DFT results

Crystal, Space group, Case, measured, Functional, Remark, Result
orthorhombic LiBiSCl2, "Cmcm, no. 63", -, -, DFT-r2SCAN, doubtful: it includes the strain energy of another functional's geometry, energy of formation -1.3 eV per atom
hexagonal Mn6GaBi, "P-6m2, no. 187", +1.6% axial strain in the [0001] direction, -, DFT-PBE, -, density of states within about 0.2 eV of the Fermi level 0.886 states/eV per atom; spin polarisation near the Fermi level -1.65 %; largest spin moment on one atom 1.915 μB
tetragonal Sr2Mn2O5, "P4/mmm, no. 123", "input structure: Cmmm, No. 65", "Sr2Mn2O5 (Pbam): ordered moment 3.44 μB (for Mn, at 20 K, by neutron diffraction, on a powder)", DFT-PBEsol, not the ground state, density of states within about 0.2 eV of the Fermi level 0.123 states/eV per atom; spin polarisation near the Fermi level 40.25 %; largest spin moment on one atom 3.192 μB; energy relative to the Pbam structure 18.12 meV/atom
Zn4S3Se, P3m1, "+1.5% biaxial strain in the (11-20) plane, other dimensions held", -, HSE06@PBE, -, calculated smallest direct gap 2.525 eV
hafnium nitride bromide (HfNBr), -, "sheet, +3% equibiaxial in-plane strain", -, DFT-PBEsol, without LO-TO splitting, top optical phonon 607 cm⁻¹
monoclinic Sn4Ge2Se3Te3, "P2/m, no. 10", under 2 GPa pressure, -, rVV10, -, volume 29 Å³ per atom
trigonal ordered CdS0.375Te0.625, "P3m1, no. 156", "+2% strain along the [0001] axis, no transverse cell relaxation", -, DFT-PBEsol, doubtful: the smearing may have much effect on the result, calculated band gap 0.0 eV
YScAlN3, P3m1, on the lattice of YScGaN3, -, DFT-PBE, -, lowest optical phonon at the zone centre (negative if imaginary) 129.8 cm⁻¹; mean electronic relative permittivity 9.281
cubic NiHf2, "Fm-3m, no. 225", -, -, DFT (LDA), -, mean Fermi velocity 2.945 10⁵ m/s
orthorhombic barium chloride, "Pnma, no. 62", -, -, DFT-PBEsol, without LO-TO splitting, top optical phonon 204 cm⁻¹
CaSnBi2, P4/mmm, -, -, DFT-PBEsol, -, density of states within about 0.2 eV of the Fermi level 0.550 states/eV per atom
monoclinic K4TiCO6, "C2, no. 5", -, -, DFT-PBEsol, -, calculated smallest direct gap 3.729 eV